DFT results

Compound & Symmetry & System & lab value & Theory & Theoretical smallest direct gap [eV] \\
\hline
ordered Cd$_{0.5}$Zn$_{0.5}$Te & I$\bar{4}$2d & (110) surface, 8.9 Å film & - & HSE06@PBE & 2.372 \\
LaLi$_3$CSe & P3m1 & - & - & AM05 & 1.752 \\
B6P & R-3m & - & - & DFT-r2SCAN & 2.751 \\
chalcopyrite AgGaS2 & I-42d & - & band gap 2.73 eV & HSE06@PBE & 2.034 \\